DFT-PBE predicts that IrCu (space group R-3m) (on the lattice of CoCu) has a density of states within about 0.2 eV of the Fermi level of 0.929 states/eV per atom and a mean Fermi velocity of 4.319 10⁵ m/s. DFT-PBEsol predicts that NiPt₂IrSi₄ (space group Pm) (-4.5% (001) biaxial strain) has a volume of 13.3 Å³/atom. DFT-PBEsol gives NiFe₅ (space group Cmmm) (+1% uniaxial deformation along [100]) a magnetic moment of 1.92 μB/atom. SevenNet-0 (machine-learned potential) predicts that ordered PdGe₀.₂₅Si₀.₇₅ (space group P2₁/m) has a formation energy of -0.53 eV/atom. DFT-PBE gives InMg₁₄Sb (space group P6̄m2) a computed band gap of 0.00 eV. GW (G0W0@PBE) gives ordered In₁.₅Ga₀.₅O₃ (space group R3) (-2.4% equibiaxial strain in (0001), other strain components zero) a computed smallest direct gap of 3.236 eV. MACE-MPA-0 (machine-learned potential) predicts that In₂NAs (space group Pmn2₁) (+2.4% (001) biaxial strain) has a lowest optical phonon at the zone centre (negative if imaginary) of 45.15 cm⁻¹. DFT-PBEsol predicts that tellurium (space group Pm3̄m) has a bulk modulus of 59 GPa. Experiment gives Te (P3121) a bulk modulus of 23 GPa (298 K). DFT (LDA) predicts that an atomically thin sheet of BiGa₂Sb₃Te₉ has a computed band gap of 0.24 eV. PBE+D3(BJ) gives MgZnTe2 (space group P3m1) (+1% biaxial strain in the (0001) plane) a volume of 30.8 Å³/atom. DFT (r2SCAN) predicts that alpha-Ti (space group P63/mmc) has a density of states within about 0.2 eV of the Fermi level of 0.907 states/eV per atom. DFT-PBEsol gives SnZnAg₆ (space group Pmm2) a lowest optical phonon at the zone centre (negative if imaginary) of 65.94 cm⁻¹. PBE+D3(BJ) predicts that niobium pentachloride (space group I4/m) has a volume of 26.6 Å³/atom. Experimentally, NbCl5 (C2/m) has a volume of 26.88 Å³/atom (diffraction). SevenNet-0 (machine-learned potential) predicts that Ni₂PtMn (space group Pmm2) (-1% (001) biaxial strain) has a volume of 12.4 Å³/atom. rigid-ion Morse (force field) predicts that SnZrBa₂O₆ (space group P4/mmm) has an elastic constant C44 of 89.49 GPa. DFT (LDA) gives indium phosphate (space group Pnma) a volume of 12.1 Å³/atom. Experimentally, InPO4 (Cmcm) has a volume of 11.75 Å³/atom (diffraction). GFN1-xTB (tight binding) predicts that WSSe (space group P-3m1) (-1.2% uniaxial strain along [1-100]) has a lowest optical phonon at the zone centre (negative if imaginary) of 22.97 cm⁻¹. DFT-PBE gives TlCu₂Se₂ (space group I4/mmm) a density of states within about 0.2 eV of the Fermi level of 0.497 states/eV per atom. revPBE predicts that antiperovskite Fe₃MnN has a magnetic moment of 1.96 μB/atom. rev-vdW-DF2 predicts that Ge₂As₂Te₅ (space group P3̄m1) (+1% (0001) biaxial strain) has an energy relative to the unstrained cell of 1.416 meV/atom and a mean in-plane stress, positive in tension of 0.833 GPa. hybrid DFT (HSE06) gives HfZrGeTiO₈ (space group I4̄) (at the lattice parameters of HfZrGeSiO₈) a computed band gap of 5.08 eV. DFT (r2SCAN) gives B2 LuAu (space group Pm-3m) (-3% biaxial strain in the (111) plane) a volume of 21.0 Å³/atom. In experiments on unstrained LuAu (Pm-3m), the volume is 21.35 Å³/atom (diffraction). DFT-PBE gives cubic perovskite PbSnO3 (space group Pm-3m) (started as Pmmm) an energy relative to the Pm-3m structure of 0.00 meV/atom. PET-OMAD-S (machine-learned potential) gives ordered SrHf₀.₅Ti₀.₅O₃ (space group P4/mmm) (+2% equibiaxial strain in (001), other strain components zero) an energy relative to the unstrained cell of 12.62 meV/atom and a mean in-plane stress, positive in tension of 7.532 GPa.